{"formula": "Cd2V2O7(110) surface", "sg": "C2/m", "case": "5.5 Å thick layer", "xc": "PBE", "surface energy γ [J/m²]": 0.37}
{"formula": "InGaAl2O6", "sg": "R3", "xc": "PBE", "static dielectric constant κ": 13.7}
{"formula": "half-Heusler YAuPb", "case": "neutral gold vacancy defect, 24-site supercell", "xc": "PBEsol", "average DOS within approximately ±0.4 eV of the Fermi level [states/eV per atom]": 0.218}
{"formula": "InSb-I(110) surface", "case": "6.9 Å thick layer", "measured": "electron affinity = 4.59 eV (single crystal, (110) face, photoelectric threshold minus gap)", "xc": "PBE", "CBM depth below vacuum [eV]": 4.06}
{"formula": "GeSi5C6", "sg": "P3m1", "case": "neutral carbon-on-germanium antisite, 48-site supercell", "xc": "PBE", "mean radial displacement of the defect's first coordination shell (positive outward) [angstrom]": -0.266, "greatest distance moved by any host atom [angstrom]": 0.287}
{"formula": "GaAlN2(11-20) surface", "sg": "P3m1", "case": "6.3 Å thick layer", "xc": "PBE", "E_vac − E_VBM [eV]": 5.85}
{"formula": "In2SbI", "sg": "P63mc", "case": "sheet, 3 layers", "xc": "HSE06@PBE", "remark": "doubtful", "CBM depth below vacuum [eV]": 3.75}
{"formula": "1T-CrTe2", "sg": "P-3m1", "case": "2D sheet, 1 ML", "xc": "revPBE", "theoretical bandgap [eV]": 0.00}
{"formula": "sphalerite (ZnS)", "case": "(110)-oriented surface, 7.6 Å thick layer", "xc": "PBEsol", "surface energy γ [J/m²]": 0.52}
{"formula": "Hf3CN2", "sg": "P2/m", "case": "boron atom occupying a nitrogen lattice site (site 2 of 3), substituted fraction x = 1/8", "xc": "LDA", "remark": "doubtful: it includes the strain energy of another functional's geometry", "substitutional energy [eV]": 3.43}
{"formula": "TaSTe(001) surface", "sg": "I-4m2", "case": "5.2 Å thick layer", "xc": "vdW-DF2", "remark": "doubtful: it includes the strain energy of another functional's geometry", "surface energy γ [J/m²]": 0.21}
{"formula": "Zr2Fe", "sg": "I4/mcm", "xc": "WC", "remark": "doubtful: it includes the strain energy of another functional's geometry", "formation enthalpy [eV/atom]": -0.14}
{"formula": "BaSeS", "sg": "Cc", "case": "(010) surface, 7.2 Å film", "xc": "PBEsol", "CBM depth below vacuum [eV]": 2.65}
{"formula": "Pb6Te2SSe3", "sg": "Cm", "xc": "PET-OMAD-S (machine-learned potential)", "average volume per atom [Å³ per atom]": 30.2}
{"formula": "Sb2Te3", "sg": "R-3m", "case": "sheet, 2 layers", "xc": "HSE06", "CBM depth below vacuum [eV]": 4.23}
{"formula": "In2ClBr", "sg": "Amm2", "xc": "rev-vdW-DF2", "remark": "without LO-TO splitting", "highest-frequency Γ mode without LO–TO splitting [cm⁻¹]": 113}
{"formula": "CuSnO2", "sg": "P4mm", "case": "2D sheet, 1 ML", "xc": "LDA", "energy of cleavage [J/m²]": 0.46}
{"formula": "TaNbP2(010) surface", "sg": "Pmm2", "case": "8.3 Å thick layer", "xc": "PBEsol", "workfunction [eV]": 4.67}
{"formula": "Pb4TeSe3", "sg": "C2/m", "xc": "r²SCAN", "average volume per atom [Å³ per atom]": 30.8}
{"formula": "InAlN2(100) surface", "sg": "Pna2_1", "case": "8.6 Å thick layer", "xc": "PBEsol", "surface energy γ [J/m²]": 1.75}
{"formula": "Sn3GeO4", "sg": "I4mm", "case": "2D sheet, 1 ML", "xc": "TPSS", "CBM depth below vacuum [eV]": 2.56}
{"formula": "GeSi2C2Sn", "sg": "Cm", "case": "Sb substituting for Si, 1 in 10", "xc": "AM05", "remark": "doubtful: it includes the strain energy of another functional's geometry", "substitutional energy [eV]": 2.45}
{"formula": "PtIn2(111) surface", "sg": "Fm-3m", "case": "11.2 Å thick layer", "xc": "PBEsol", "surface energy γ [J/m²]": 0.98}
{"formula": "B2 LuAu", "case": "zirconium atom occupying a lutetium lattice site, with 25% zirconium", "xc": "r²SCAN", "average DOS within approximately ±0.4 eV of the Fermi level [states/eV per atom]": 0.609}
{"formula": "CsK3Ag2SbBi", "sg": "Pm", "xc": "r²SCAN+rVV10", "average electron effective mass [mₑ]": 0.24}
{"formula": "InGaSe2", "sg": "P-6m2", "case": "Mg substituting for Ga, 1 in 8", "xc": "PBE+D3(BJ)", "remark": "doubtful", "total spin moment ms of the cell [μB]": 0.220, "maximum spin magnetic moment on a single atom [μB]": 0.018}
{"formula": "ε-Ag3Sn", "sg": "Pmmn", "xc": "PBE+D3", "average DOS within approximately ±0.4 eV of the Fermi level [states/eV per atom]": 0.260}
{"formula": "Mg3Ru2(001) surface", "sg": "P4_132", "case": "3.4 Å thick layer", "xc": "PBEsol", "surface energy γ [J/m²]": 1.59}
{"formula": "rocksalt CdO", "xc": "PBE", "remark": "doubtful", "average DOS within approximately ±0.4 eV of the Fermi level [states/eV per atom]": 0.039}
{"formula": "orthorhombic GeSe", "case": "2D sheet, 1 ML", "measured": "GeSe (orthorhombic (GeS-type, Pnma)): ionisation energy = 5.47 eV (photoemission)", "xc": "rev-vdW-DF2", "E_vac − E_VBM [eV]": 4.67}
{"formula": "WMoGeSi3", "sg": "Amm2", "xc": "PW91", "remark": "doubtful", "average DOS within approximately ±0.2 eV of the Fermi level [states/eV per atom]": 0.098}
{"formula": "α-CdSO4", "case": "copper atom occupying a cadmium lattice site, substituted fraction x = 1/4", "xc": "r²SCAN", "total spin moment ms of the cell [μB]": 1, "maximum spin magnetic moment on a single atom [μB]": 0.703}